YNi2Sn (Fm-3m); r2SCAN; calculated Eg 0.00 eV
trigonal LaSnSbO₆ (P312); r²SCAN+rVV10; calculated smallest direct gap 4.15 eV
tetragonal PbFe₂O₄ (I4̄); HSE06; calculated smallest direct gap 3.87 eV; crystal density 5.47 g cm⁻³; decomposition energy (negative if stable) 73 meV/atom
(101̄0)-oriented rhombohedral AsF₅ surface (R32); r²SCAN+rVV10 (remark: perhaps lowered by a distortion); surface energy γ 0.07 J/m²
orthorhombic Sr₃SnO₄ (Cmc2₁); r2SCAN; cell volume per atom 17.2 Å3/atom
ZrNbMoN2 (P4/nmm); r2SCAN; calculated Eg 0.00 eV
Ni4Mo11N16 (P3m1), double counting: fixed, bands: r2scan, kelvin: 600; r²SCAN+DMFT at 600 K with a fixed double counting, paramagnetic; calculated paramagnetic-phase band gap from dynamical mean-field theory 0.0 eV; maximum persistent local magnetic moment along one axis in the paramagnetic state (DMFT) 0.66 μ_B; largest DMFT instantaneous local moment m_inst along the spin quantisation axis 1.69 μ_B
MnCoGa (I-4m2); r2SCAN; net magnetization 0.00 μB/atom
orthorhombic CeScCdH₇ (Immm); r²SCAN+rVV10; cell volume per atom 10.2 Å3/atom
SbAsS3 (P21/c); the RPA on a reaction (on r²SCAN's orbitals); RPA energy release (−ΔE) for the O₂ uptake reaction 3.81 eV per molecule
triclinic Co₂ClF₃ (P1̄); r²SCAN+U+rVV10; cell volume per atom 14.1 Å3/atom
hexagonal Ta₅PtC₄ (P6₃/mmc); PBEsol; heat of formation -0.66 eV atom⁻¹
orthorhombic KTlBr₄ (Pnna); HSE06; heat of formation -1.06 eV atom⁻¹
tetragonal ZrAu₂Al₂ (P4/nmm); r2SCAN; heat of formation -0.55 eV atom⁻¹
orthorhombic Nb₂VS₄ (Pbcm); r²SCAN+rVV10; heat of formation -1.39 eV atom⁻¹
orthorhombic NdPd₃H₄ (Cmm2); r²SCAN+rVV10; crystal density 9.00 g cm⁻³; decomposition energy (negative if stable) 10 meV/atom; total density of states (TDOS) at EF 0.02 per eV per atom
Ge2Te (Cmcm), (010) surface; r²SCAN+rVV10; work function 4.41 eV
Ag2CuSbO4 (P-1); r²SCAN+rVV10; net magnetization 0.08 μB/atom
(112)-oriented orthorhombic TaRuAs surface (Pnma); r2SCAN; surface energy γ 1.60 J/m²
monoclinic Cu₃Mn₂SbO₆ (C2/m), start: HSE06; spin-polarised G₀W₀@HSE06 (with r²SCAN+U's spin-orbit coupling added); HSE06+G0W0 band gap with spin-orbit coupling 2.66 eV; conduction band edge spin splitting (HSE06+G0W0 with SOC) 0.00 eV; energy of the lowest unoccupied d state above the CBM (G0W0 on HSE06, with SOC) 2.86 eV
monoclinic CuCoAuSe₃ (P2₁/c); r²SCAN+rVV10 (remark: the magnetic order is undecided); largest site-resolved magnetic moment 1.07 μ_B; magnetization 0.00 T; Fermi-level spin polarization magnitude 0.00 %; energy of the lowest non-ferromagnetic order relative to the ferromagnetic state -2 meV per magnetic atom
(101̄3)-oriented hexagonal SrHgSn surface (P6₃mc); r2SCAN; surface energy γ 0.67 J/m²
triclinic SrAuSnF₇ (P1); r2SCAN; cell volume per atom 16.3 Å3/atom
Cu4WO5 (I-4); r2SCAN; heat of formation -1.14 eV atom⁻¹
orthorhombic V₆InSn (Amm2); r2SCAN (remark: the magnetic order is undecided); net magnetization 0.04 μB/atom
tetragonal La₂O₃ (P4₂/nmc); the learned potential PET-MAD, at its own relaxed structure and not DFT's; V0 (MLIP-relaxed structure) 18.24 Å3/atom; E_f (MLIP energies, MLIP-relaxed geometries) -3.613 eV atom⁻¹; ΔE_MLIP vs. competing phases (all phases MLIP-relaxed) 75 meV/atom; vs experiment: La2O3 (Ia-3): volume 18.62 Å³/atom (diffraction); La2O3 (hexagonal, P-3m1): formation enthalpy -428.7 kcal/mol (298.15 K)
orthorhombic Ti₃Sn; r2SCAN; crystal density 6.04 g cm⁻³; decomposition energy (negative if stable) -43 meV/atom; cohesion energy 4.67 eV atom⁻¹; total density of states (TDOS) at EF 0.55 per eV per atom; vs experiment: Ti3Sn (P63/mmc): density 6 g/cm³
cubic Rb₄SiCl₃ (I4̄3m); r2SCAN; heat of formation -1.68 eV atom⁻¹
LiCoNi4Ga2 (R-3m), (0001) surface; PBEsol; surface energy γ 1.62 J/m²
Ag5SbPON (P1); r²SCAN+rVV10; heat of formation -0.36 eV atom⁻¹
monoclinic MnInSi (P2₁); r2SCAN; net magnetization 0.00 μB/atom
monoclinic SrC₂ (C2/m); HSE06; calculated smallest direct gap 3.95 eV